Computed values

Within r²SCAN+rVV10, BiI2F (P-3m1) is found to have an incompressibility of 45 GPa. the zirconium vanadium carbide Zr$_{3}$V$_{3}$C (Fd-3m, No. 227) was studied in DFT-PBEsol, where its incompressibility equals 160 GPa. Within DFT-r2SCAN, BeGeN$_{2}$ (Pna2$_{1}$, No. 33) is found to have an incompressibility of 208 GPa. Within DFT-r2SCAN, the copper iron sulfide Cu$_{2}$FeS$_{3}$ (Imm2, No. 44) is found to have an incompressibility of 84 GPa. the iridium silicide IrSi (P2$_{1}$3, No. 198) was studied in DFT-r2SCAN, where its incompressibility equals 271 GPa. CrGeTe$_{3}$ (R-3, No. 148) was studied in r²SCAN+rVV10, where its incompressibility equals 30 GPa. Experimentally, CrGeTe3 (R-3) has a bulk modulus of 48 GPa (298 K, Birch-Murnaghan fit with pressure derivative 4, high-pressure XRD). NaSbF$_{6}$ (R-3, No. 148) was studied in DFT-r2SCAN, where its incompressibility equals 9 GPa. the yttrium titanium fluoride YTiF$_{6}$ (P-1, No. 2) was studied in r²SCAN+U, where its incompressibility equals 7 GPa. Within DFT-r2SCAN, the Hf-Mn-Co-Ru compound HfMn$_{3}$Co$_{3}$Ru (R-3m, No. 166) is found to have an incompressibility of 181 GPa. Within DFT-r2SCAN, the barium lanthanum nickel oxide Ba$_{4}$LaNi$_{3}$O$_{12}$ (R-3m, No. 166) is found to have an incompressibility of 112 GPa. Within DFT-r2SCAN, LiMgTi$_{3}$VN$_{6}$ (C2, No. 5) is found to have an incompressibility of 219 GPa. NiFe2O4 (Ima2) was studied in r²SCAN+U, where its incompressibility equals 187 GPa. As measured, NiFe2O4 (trevorite, Fd-3m) has a bulk modulus of 182.3 GPa (adiabatic, ultrasonic). Within DFT-r2SCAN, the Co-Ni compound Co$_{3}$Ni (I4/mmm, No. 139) is found to have an incompressibility of 217 GPa. Within r²SCAN+U, the manganese fluoride Mn$_{3}$F$_{8}$ (Cmmm, No. 65) is found to have an incompressibility of 97 GPa. Within r²SCAN+rVV10, the potassium iridium silicide KIrSi (P4/nmm, No. 129) is found to have an incompressibility of 33 GPa. the yttrium scandium oxide Y$_{3}$ScO$_{6}$ (R3, No. 146) was studied in DFT-r2SCAN, where its incompressibility equals 155 GPa. Within DFT-r2SCAN, the zirconium tungsten oxide ZrWO$_{4}$ (C2/m, No. 12) is found to have an incompressibility of 167 GPa. Sr2NiO4 (Fd-3m) was studied in DFT-r2SCAN, where its incompressibility equals 105 GPa. Within DFT-r2SCAN, the zirconium nitride Zr$_{7}$N$_{8}$ (Cmcm, No. 63) is found to have an incompressibility of 243 GPa. Within DFT-r2SCAN, the rhenium nitride ReN$_{2}$ (C2/m, No. 12) is found to have an incompressibility of 395 GPa. Within r²SCAN+U, the copper chromium titanium oxide Cu$_{4}$CrTiO$_{6}$ (Cm, No. 8) is found to have an incompressibility of 132 GPa. Within DFT-r2SCAN, LiBC (P6$_{3}$/mmc, No. 194) is found to have an incompressibility of 159 GPa. orthorhombic RuB$_{2}$ was studied in DFT-r2SCAN, where its incompressibility equals 297 GPa. Measurements on it find a bulk modulus of 281 GPa (X-ray diffraction under pressure). the Fe-Co-Al compound Fe$_{5}$Co$_{2}$Al$_{7}$ (P4/mmm, No. 123) was studied in DFT-r2SCAN, where its incompressibility equals 147 GPa. Y2ScAlO6 (P21/c) was studied in DFT-r2SCAN, where its incompressibility equals 196 GPa. Within DFT-r2SCAN, the copper titanium telluride CuTi$_{2}$Te$_{4}$ (Fd-3m, No. 227) is found to have an incompressibility of 62 GPa. Within r²SCAN+rVV10, the cadmium iron telluride CdFe$_{2}$Te$_{4}$ (I-4, No. 82) is found to have an incompressibility of 28 GPa. Within DFT-r2SCAN, the iridium silicide IrSi$_{2}$ (Fm-3m, No. 225) is found to have an incompressibility of 201 GPa. the thallium vanadium oxide TlVO$_{3}$ (Pm-3m, No. 221) was studied in DFT-r2SCAN, where its incompressibility equals 196 GPa. Within DFT-r2SCAN, Cr2Hg2C (P-3m1) is found to have an incompressibility of 104 GPa. Within DFT-r2SCAN, 4H-AlN (P6$_{3}$mc, No. 186) is found to have an incompressibility of 211 GPa. Experimentally, AlN (wurtzite, P63mc) has a bulk modulus of 210 GPa (derived from measured elastic constants). Fe6InSn (P-6m2) was studied in DFT-r2SCAN, where its incompressibility equals 126 GPa.